Formula	Space group	Case	Theory	Remark	Result	measured
α-Ge	-	-	rev-vdW-DF2	-	empirical-model Hv 6.326 GPa; longitudinal wave speed c<sub>L</sub> in a polycrystal 4.751 km s⁻¹; transverse elastic wave velocity in the polycrystal 2.897 km s⁻¹; θ<sub>D</sub>^el 329.5 K	microindentation hardness = 800 kgf/mm², or 7.85 GPa (single crystal), longitudinal speed of sound = 5.41 km/s, transverse speed of sound = 3.207 km/s (cubic, 0 K), Debye temperature = 360 K (diamond, mean value)
Bi7As3	Cm	-3% biaxial strain in the (010) plane	LDA	-	atomic volume 29 A^3/atom	-
trigonal LaLuO<sub>3</sub>	No. 156	-	rSCAN	-	conduction-band effective mass 1.17 m0	-
cubic Ag<sub>2</sub>CoRu	No. 225	-	r²SCAN	-	density of states within about 0.2 eV of the Fermi energy 0.939 states/eV per atom; Fermi velocity averaged over the Fermi surface 3.156 10⁵ m/s; spin polarization ratio near the Fermi energy -71.74 %; max. atomic spin moment m<sub>s</sub> 2.149 μB	-
hcp Ta	No. 194	-	r²SCAN	-	density of states within about 0.2 eV of the Fermi energy 1.221 states/eV per atom; Fermi velocity averaged over the Fermi surface 5.050 10⁵ m/s	-
BaSrTi2O6	Amm2	-	PW91	-	conduction-band effective mass 0.63 m0	-
simple cubic Bi	-	at 0.5 gigapascals	r²SCAN	-	elastic tensor component C<sub>44</sub> 7.53 GPa	-
monoclinic As<sub>2</sub>Li<sub>3</sub>O<sub>6</sub>Sb	No. 12	-	PBE	-	D<sub>calc</sub> 4.447 g cm⁻³; average nearest-neighbor distance 2.044 Å; lattice parameter along the a axis 5.667 Å; b lattice parameter 9.881 Å; cell length c 5.351 Å; conventional-cell β 104.5 degrees	-
SiGe	Fm-3m	on the lattice of SiSn	PBE	doubtful	Fermi velocity averaged over the Fermi surface 13.09 10⁵ m/s	-
P-AuBr	-	-1.2% equibiaxial strain in (001)	PBE+D3(BJ)	-	calculated lowest direct bandgap 1.462 eV	-
Sr2PbTiO6	P4mm	+1.5% shear strain between [110] and [001]	PBE	doubtful: the result may have an error that comes from the set-up or the analysis	maximum first-shell bond length around strontium 2.891 Å	-
Sc2CoGe2	C2/m	-	PBE	-	total magnetic moment per atom 0.0 μ_B/atom	-
hexagonal CInTa<sub>2</sub>	No. 194	-	SCAN	-	calculated E<sub>g</sub> 0.0 eV	-
Pb2ZrHfO6	Amm2	-	PBE	-	calculated lowest direct bandgap 2.901 eV	-
413 MAX phase AlN<sub>3</sub>Ti<sub>4</sub>	-	+3% [0001] uniaxial strain	PBEsol	-	E(ε) − E(0) 10.09 meV atom⁻¹; σ (uniaxial, tension positive) 9.967 GPa	-
LuBa2Cu3O6	P4/mmm	+0.8% uniaxial strain along [001]	PET-OMat-S (machine-learned potential)	-	atomic volume 15 A^3/atom	unstrained LuBa2Cu3O6 (P4/mmm): volume = 14.55 Å³/atom (diffraction)
monoclinic As<sub>2</sub>Te<sub>3</sub>	-	-	rVV10	-	atomic volume 30 A^3/atom	volume = 28.25 Å³/atom (diffraction)
hexagonal AuPt	No. 187	+1.5% equibiaxial strain in (0001)	PBEsol	-	Fermi velocity averaged over the Fermi surface 6.559 10⁵ m/s; average in-plane normal stress (+ tensile, − compressive) 5.056 GPa	-
orthorhombic Al<sub>6</sub>MoTi	No. 65	-	r²SCAN	-	D<sub>calc</sub> 4.197 g cm⁻³; average nearest-neighbor distance 2.679 Å; lattice parameter along the a axis 5.361 Å; b lattice parameter 8.411 Å; cell length c 5.364 Å; mean distance between the molybdenum site and the 12 closest atoms 2.782 Å	-
rhombohedral CdTe<sub>8</sub>Zn<sub>7</sub>	No. 160	under biaxial strain of +2% in the (0001) plane, other dimensions fixed	PBE+D4	-	conduction-band effective mass 0.07 m0	-
trigonal Mo<sub>2</sub>S<sub>3</sub>Se	No. 156	-	GFN1-xTB (tight binding)	doubtful: it relaxed to a cell whose proportions differ from the given one's by over 8%	atomic volume 18 A^3/atom	-
trigonal MoNbS<sub>3</sub>Se	No. 156	at 1.5 gigapascals	r²SCAN	-	density of states within about 0.2 eV of the Fermi energy 0.436 states/eV per atom	-
BaSrZrTiO6	Pmm2	-	TASK	-	conduction-band effective mass 0.78 m0	-
cubic C<sub>5</sub>Ge<sub>3</sub>	No. 215	-	PBE	without LO-TO splitting	highest phonon wavenumber at q = 0 (without LO–TO splitting) 810 cm^-1	-
Cd3ZnS2Se2	Cmm2	-	PBE	-	calculated E<sub>g</sub> 1.0 eV	-
MgZnO2	P-6m2	-	PBEsol	-	compression modulus 144 GPa	-
orthorhombic MoS<sub>8</sub>Sn<sub>2</sub>Ta	No. 25	+1% equibiaxial strain in (010)	r2SCAN+D3(BJ)	-	density of states within about 0.4 eV of the Fermi energy 0.330 states/eV per atom; E(ε) − E(0) 2.211 meV atom⁻¹; average in-plane normal stress (+ tensile, − compressive) 1.691 GPa	-
rhombohedral LiNaNb<sub>2</sub>O<sub>6</sub>	No. 146	-3.6% equibiaxial strain in (0001)	HSE06@PBE	-	calculated E<sub>g</sub> 5.2 eV	-
tetragonal AlIrRuTi	No. 99	+3.6% equibiaxial strain in (110)	PBE	-	atomic volume 15 A^3/atom	-
rhombohedral Ge<sub>7</sub>Si<sub>3</sub>	No. 160	+1.5% equibiaxial strain in (0001)	PBEsol	-	atomic volume 23 A^3/atom	-
zinc-blende GaP	No. 216	-	GW (G0W0@PBEsol)	-	calculated lowest direct bandgap 2.726 eV	smallest direct gap = 2.74 eV (approximate)
Sn4S7Se	R3m	+1.2% uniaxial strain along [11-20]	LDA	-	calculated E<sub>g</sub> 0.7 eV	-